Computed values

| compound | space group | theory | elastic shear modulus [GPa] | Young's modulus of elasticity [GPa] | measured |
|---|---|---|---|---|---|
| Be₁₇Ta₂ | R3̄m | r²SCAN | 169 | 367 | Young's modulus = 310 GPa (266 K) |
| Sr₂BaO₃ | Fddd | r²SCAN | 49 | 124 | - |
| RbBS₂ | R3̄c | r2SCAN+rVV10 | 5 | 14 | - |
| GaAgTeSe | I2₁2₁2₁ | r2SCAN+rVV10 | 16 | 43 | - |
| Y3NiAlS7 | P63 | r²SCAN | 38 | 97 | - |
| N₂H₆AsF₅ | Pnn2 | r²SCAN | 10 | 25 | - |
| FeAlSi | Fddd | r²SCAN | 78 | 197 | - |
| GeSbSe | C2/m | r2SCAN+rVV10 | 15 | 38 | - |
| Ca2Zn7Al | P-4m2 | r²SCAN | 24 | 65 | - |
| Ag2MgSiS4 | I-42m | r2SCAN+rVV10 | 17 | 46 | - |
| MoFe2B4 | Immm | r²SCAN | 193 | 465 | Young's modulus = 404 GPa (nanoindentation) |
| Ga₄Pb₃O₁₂ | P1̄ | r2SCAN+rVV10 | 46 | 126 | - |
| AlMoFe₂ | Fm3̄m | r²SCAN | 93 | 234 | - |
| A15 Mo3Os | Pm-3n | r²SCAN | 129 | 340 | - |
| Pt3Si | C2/m | r²SCAN | 63 | 173 | - |
| Nb₄FeMnO₁₂ | P2₁2₁2 | r2SCAN+U | 60 | 159 | - |
| Ag3PO4 | P-3m1 | r²SCAN | 18 | 50 | - |
| ZnMg₂O₃ | P3̄m1 | r²SCAN | 104 | 261 | - |
| Li₅AsSe₄Cl₂ | Amm2 | r2SCAN+rVV10 | 16 | 41 | - |
| α-quartz SiO2 | P3121 | r²SCAN | 44 | 96 | shear modulus = 45 GPa (quartz, isotropic polycrystalline average), Young's modulus = 76 GPa (quartz, single crystal, whisker, along whisker axis) |
| α-Bi2O3 | P21/c | r²SCAN | 30 | 77 | Bi2O3 (β (tetragonal)): Young's modulus = 90 GPa (490 nm film on fused quartz, (021) oriented, nanoindentation) |
| PtCu₂Y₂SrBa₂O₁₀ | C2/m | r2SCAN+U | 54 | 140 | - |
| Sc₃P₂ | Pnma | GGA-PBEsol | 59 | 150 | - |
| Fe3Au | P4/mmm | r²SCAN | 49 | 135 | - |